Calculated properties

HfSiO4 in I41/amd | PET-OMat-S (machine-learned potential) | V/N 11.0 Å³/atom [measured: volume 10.73 Å³/atom (diffraction)]
monoclinic Te in C2/m, monoclinic | LAK | V/N 35.1 Å³/atom [measured: Te (P3121): volume 33.99 Å³/atom (diffraction)]
cubic SrZrO3 in Pm-3m, at 4.5 GPa | rSCAN | V/N 13.9 Å³/atom [measured: SrZrO3 (Pnma) at ambient pressure: volume 13.79 Å³/atom (diffraction)]
hexagonal SrSn₂ in P6/mmm, hexagonal | DFT (PBEsol) | V/N 31.9 Å³/atom